Computed values

| compound | space group | case | method | remark | ω_max(Γ) [1/cm] | measured |
|---|---|---|---|---|---|---|
| tetragonal FeCo2Sb | #139 | - | SevenNet-l3i5 (machine-learned potential) | without LO-TO splitting | 190 | - |
| trigonal ordered ZnS0.8Te0.2 | #156 | -3% strain applied along the [1-100] axis | PET-OMAD-S (machine-learned potential) | without LO-TO splitting | 345 | - |
| tetragonal NbFePtPd | #119 | - | DFT-PBEsol | without LO-TO splitting | 195 | - |
| rhombohedral RbBrF6 | #166 | - | WC | without LO-TO splitting | 536 | RbBrF6 (R-3): highest zone-centre phonon = 564 cm⁻¹ (powder, Raman spectroscopy at room temperature) |